First-principles data

PtNi3O6 (space group R3) (+1% biaxial strain in the (0001) plane) was studied in PBEsol, where its mean atomic volume equals 9.6 Å³/atom.
HfTiPd (space group P4/nmm) was studied in r2SCAN, where its mean atomic volume equals 17.6 Å³/atom.
Within PBEsol, GaInN2 (space group P3m1) (-1% uniaxial strain along [0001]) is found to have a mean atomic volume of 13.3 Å³/atom.
AlAgSTe (space group I2_12_12_1) was studied in MACE-MPA-0 (machine-learned potential), where its mean atomic volume equals 26.6 Å³/atom.
Ti3S2Te4 (space group P3m1) (at 2 GPa) was studied in LDA, where its mean atomic volume equals 21.9 Å³/atom.
IrLiTe2 (space group P6_3/mmc) was studied in r2SCAN, where its mean atomic volume equals 24.4 Å³/atom.
La6MnZnN2 (space group I4/mmm) (+2.4% biaxial strain in the (110) plane) was studied in r2SCAN (remark: doubtful: the cell isn't fully relaxed), where its mean atomic volume equals 25.8 Å³/atom.
TiMoN (space group P4/nmm) was studied in MS-B86bl, where its mean atomic volume equals 11.9 Å³/atom.
Within HSE06, ScNiAl2 (space group Cmcm) is found to have a mean atomic volume of 15.8 Å³/atom.
In the lab, HfO2 (P21/c) at ambient pressure shows a volume of 11.53 Å³/atom (diffraction). t-hafnium oxide (at 7.5 GPa) was studied in PBEsol, where its mean atomic volume equals 10.4 Å³/atom.
Within EAM (force field), AlPt4 (space group I4/m) is found to have a mean atomic volume of 15.0 Å³/atom.
Within HISS, Ni3Mo3Al5Ti (space group Cmm2) is found to have a mean atomic volume of 13.4 Å³/atom.
As measured, LuN (Fm-3m) has a volume of 13.53 Å³/atom (diffraction). zinc-blende lutetium nitride was studied in PET-MAD-S 1.6 (machine-learned potential), where its mean atomic volume equals 16.4 Å³/atom.
Sc2Te (space group P6_3mc) was studied in r²SCAN+D3(BJ)-ATM, where its mean atomic volume equals 26.0 Å³/atom.
Sn2Zn2As3Sb (space group C2) was studied in HISS, where its mean atomic volume equals 26.4 Å³/atom.
Al4SbN3 (space group Cm) was studied in r2SCAN, where its mean atomic volume equals 14.9 Å³/atom.